First-principles data

CuAu-ordered Ga2AsSb
functional: PBEsol
V/N: 25.7 A^3/atom

hcp copper (P63/mmc)
functional: PBEsol
V/N: 11.4 A^3/atom
expt.: Cu (Fm-3m): volume 11.81 Å³/atom (diffraction)

Ca2SbH (P-6m2), at 6 GPa
functional: PET-MAD-S 1.6 (machine-learned potential)
V/N: 29.2 A^3/atom

Zr2HfBa3O9 (Cmmm), under biaxial strain of -1% in the (001) plane
functional: PBE
V/N: 14.9 A^3/atom

CrLiAsBr (P3m1)
functional: MACE-MPA-0 (machine-learned potential)
V/N: 19.7 A^3/atom

silica (Imma), under biaxial strain of +1.6% in the (100) plane
functional: Tersoff (force field)
V/N: 20.0 A^3/atom
expt.: unstrained SiO2 (P3121): volume 12.56 Å³/atom (diffraction)

PbAg2Ba (R-3m), -3% [0001] uniaxial strain
functional: PET-OMat-S (machine-learned potential)
V/N: 30.2 A^3/atom

Ni2Dy5Sb (I4/mcm)
functional: PBE
V/N: 24.2 A^3/atom

Sn3GeO8 (I-42m)
functional: PBE
V/N: 11.3 A^3/atom

thallium(I) fluoride (Fm-3m)
functional: revPBE
V/N: 24.6 A^3/atom
expt.: TlF (Pma2): volume 21.63 Å³/atom (diffraction)

Au5Sr (P6/mmm), +1.5% [0001] uniaxial strain
functional: r²SCAN
V/N: 21.4 A^3/atom
expt.: unstrained Au5Sr (P6/mmm): volume 21.10 Å³/atom (diffraction)

In5Ga3O12 (P1)
functional: PBE
V/N: 11.6 A^3/atom

WNbTe4 (P-6m2), at 4 GPa
functional: rev-vdW-DF2
V/N: 24.1 A^3/atom

ZrSi2O6 (C222)
functional: r²SCAN+SOC
V/N: 17.0 A^3/atom

SiGe5N8 (Pm), +1.5% biaxial strain in the (001) plane
functional: PET-MAD-S 1.6+D3(BJ) (machine-learned potential)
V/N: 12.1 A^3/atom

Zn2SSe (P3m1)
functional: r²SCAN
V/N: 21.1 A^3/atom

Pd4SnTe5Se5 (P3m1), -0.75% [1-100] uniaxial strain
functional: r²SCAN+rVV10
V/N: 23.2 A^3/atom

Pd2Ge (P63/mmc)
functional: LDA
V/N: 14.3 A^3/atom

barium iron niobate (Amm2), under biaxial strain of -1% in the (001) plane
functional: CHGNet 0.3.0 (machine-learned potential)
V/N: 13.9 A^3/atom

Nb2TaHfC4 (P-6m2), -2.25% [0001] uniaxial strain
functional: SevenNet-0 (machine-learned potential)
V/N: 13.5 A^3/atom

Ti2FeEuO6 (Fm-3m), P = 12 GPa
functional: PET-OMat-S (machine-learned potential)
V/N: 11.1 A^3/atom

TiSi2O6 (C222)
functional: PBE
V/N: 16.1 A^3/atom

Ga2Al4PNAs4 (C222)
functional: PBE
V/N: 20.3 A^3/atom

ZrCo6Ge6 (P6/mmm)
functional: SevenNet-0 (machine-learned potential)
V/N: 13.3 A^3/atom
expt.: volume 13.32 Å³/atom (diffraction)